Computed values

According to r²SCAN, Cu₂NiBS₄ [I4̄] has a largest spin moment within a sphere of 1.19 μB.
According to r²SCAN, Bi3OsO7 [P21] has a largest spin moment within a sphere of 1.15 μB and a best other order less best altermagnet of -15 meV per magnetic atom.
At the r²SCAN level, Sc₃CoCu [Fmmm] shows a largest spin moment within a sphere of 0.24 μB.
According to r²SCAN, Y₃FePd₁₂ [P4/mmm] has a largest spin moment within a sphere of 3.62 μB.
According to r²SCAN+U, MnNbO3F [P21/m] has a largest spin moment within a sphere of 4.11 μB.
According to r²SCAN, NiPd₂Ag [P4/mmm] has a largest spin moment within a sphere of 1.08 μB.
According to r²SCAN+rVV10, Rb₃Sc₂NpTe₆ [C2/m] has a largest spin moment within a sphere of 3.83 μB.
According to r²SCAN+U, Li₂Mn(SO₄)₂ [P2₁/c] has a largest spin moment within a sphere of 4.26 μB, a mean spin splitting in the top 1 eV of filled states of 0.009 eV, a mean spin splitting in the bottom 1 eV of empty states of 0.010 eV and a best other order less best altermagnet of 0.4 meV per magnetic atom. In the lab, Li2Mn(SO4)2 (P21/c) shows an ordered moment of 4.59 μB (for Mn, 1.85 K, neutron powder diffraction).
At the r²SCAN level, Hf2Zr2Co2In5 [P2/m] shows a largest spin moment within a sphere of 0.98 μB.
According to r²SCAN+U, Mg₆NiCoO₈ [P4/mmm] has a largest spin moment within a sphere of 2.58 μB.
According to r²SCAN, Ni₃Rh₃S₈ [R3̄m] has a largest spin moment within a sphere of 0.60 μB.
According to r²SCAN, Cu₂MnGe [P4/mmm] has a largest spin moment within a sphere of 3.59 μB.